Simulation summary

## Hf2GaC (R-3m)
DFT-HSE06 results
lowest optical phonon frequency at Γ (imaginary shown as negative): 117.3 cm-1

## In₆GaN₂As₅ (#160)
DFT-r2SCAN results
theoretical electronic band gap: 0.00 eV

## Cs₅CuO₂Te (#123), under 0.5 GPa
DFT-r2SCAN results
remark: without LO-TO splitting
maximum zone-center phonon frequency (no LO-TO splitting): 619 cm-1

## cubic titanium disulfide (#227), ε_biax = -0.75% in the (110) plane
DFT-HSE06 results
strain energy per atom: 1.260 meV per atom
average in-plane stress (tensile positive): -1.045 GPa

## Ca₂IrRhN₂ (#47)
DFT-HSE06 results
E_f: -0.62 eV atom⁻¹

## MgTi₂Cr (#123), in the unit cell of MgTi₂Mo
DFT-r2SCAN results
density of states within about 0.2 eV of the Fermi energy: 0.974 states/eV per atom
mean Fermi speed: 2.030 10⁵ m/s

## FeNi₂Te₄ (#12), +3% (001) biaxial strain, out-of-plane dimension fixed
BLYP results
density of states within about 0.2 eV of the Fermi energy: 0.925 states/eV per atom
near-EF spin polarization: -38.04 %
largest single-site spin moment (m_max): 2.234 Bohr magnetons

## KGeO3 (P4mm), on the lattice of KSnO3
DFT-r2SCAN results
remark: doubtful: the average over energy may be far from the value at the Fermi level itself, and can even change the other way
density of states within about 0.2 eV of the Fermi energy: 1.740 states/eV per atom

## Hf₂Si (dihafnium silicide) (#140), +1% axial strain in the [110] direction
PET-MAD-S 1.6 (machine-learned potential) results
strain energy per atom: 1.099 meV per atom
uniaxial stress (tension positive): 1.948 GPa

## Ag₂GeSTe₂ (#156)
r2SCAN+SOC results
E_f: -0.03 eV atom⁻¹

## NiPt₅Fe₂ (#139)
DFT-r2SCAN results
atomic volume: 14.2 Å³ per atom

## chalcopyrite zinc germanium arsenide
DFT-PBEsol results
atomic volume: 22.4 Å³ per atom
measured: volume = 22.40 Å³/atom (diffraction)

## La2O2BrI (P4mm)
rev-vdW-DF2 results
E_f: -3.19 eV atom⁻¹

## CaMgPd₂Ga₂ (#164)
DFT-PBEsol results
ρ0λ along c: 19.55 10⁻¹⁶ Ω m²

## anatase hafnium oxide, under 3 GPa
DFT-PBEsol results
atomic volume: 13.6 Å³ per atom
measured: HfO2 (P21/c) at ambient pressure: volume = 11.53 Å³/atom (diffraction)

## CsSrTlI₆ (#149)
rSCAN results
atomic volume: 54.9 Å³ per atom

## AlAsO₄ (aluminum arsenate) (#82), in the unit cell of AlPO₄
DFT-PBEsol results
Voigt–Reuss–Hill shear modulus: 16.17 GPa
VRH Young's modulus: 39.80 GPa
c11: 56.97 GPa
c12: -7.10 GPa
c13: 20.47 GPa

## MgHfP₂ (#166)
DFT-r2SCAN results
density: 5.866 g/cm³
mean nearest-neighbour (NN) spacing: 2.643 Å
mean bond length at the P site for 6-fold coordination: 2.656 Å

## SnCl2 (C2/m), -1.2% biaxial strain in the (100) plane
DFT (LDA) results
theoretical direct band gap: 1.966 eV
measured: unstrained SnCl2 (Pnma): band gap = 3.9 eV

## SnGeSi8 (R3m)
PET-MAD-S 1.6 (machine-learned potential) results
atomic volume: 21.7 Å³ per atom

## Sr₄Mg₄SiGe₃ (#6)
DFT (LDA) results
E_f: -0.57 eV atom⁻¹

## CoS (P4/nmm)
DFT (LDA) results
magnetization M: 0.00 μ_B/atom

## OsSbS (P21/c)
PET-OMat-S (machine-learned potential) results
atomic volume: 19.0 Å³ per atom

## Ag₃PS₄ (silver thiophosphate) (#31)
DFT (LDA) results
atomic volume: 19.8 Å³ per atom
measured: volume = 21.32 Å³/atom (diffraction)